First-principles data

Ho4Ni3Zn (No. 25) | r2SCAN (remark: 4f moments left out) | net magnetization 0.00 μB/atom
Fe5Ir (No. 65), (010) facet | r2SCAN | surface energy γ 2.57 J/m2
AlBCu2Se4 (No. 82) | the study of doping limits (r2SCAN, against HSE06's band edges) | upper limit of the Fermi level under n-type doping, measured down from the CBM 1.80 eV | EF − EV at the p-type doping limit -0.42 eV | lower of the n-type and p-type doping limits -0.42 eV
rock-salt TiN (Fm-3m) | PBEsol | crystallographic density Dx 5.53 g/cm^3 | formation energy ΔEcp relative to the most competing phases -76 meV atom⁻¹ | electronic density of states at the Fermi level N(EF) 0.40 per eV per atom [expt.: density 5.44 g/cm³ (cubic, theoretical (X-ray) density)]
alpha-ThSi2-type LaSi2 (I41/amd) | r2SCAN | minimum swap energy ΔE_swap over pairs of unlike atoms 5.46 eV
Zr2HgIn3 (Cmmm), (130) surface | r2SCAN | vacuum work function 4.32 eV
CMoTa (No. 12) | LDA | net magnetization 0.00 μB/atom
Sc2V2O7 (C2/m) | r2SCAN+U+rVV10 | largest atomic magnetic moment 0.83 Bohr magnetons | volume magnetization μ0M 0.17 T | min(E_non-FM) − EFM 1 meV per magnetic atom
Ir2RuSi2 (No. 187) | r2SCAN | volume 14.8 Å3/atom
Ni2Si2Th (No. 129) | r2SCAN | net magnetization 0.00 μB/atom
WO3 (P4/nmm) | r2SCAN | volume 13.9 Å3/atom [expt.: volume 13.83 Å³/atom (diffraction)]
InGa7Si8O28 (P1) | r2SCAN | net magnetization 0.00 μB/atom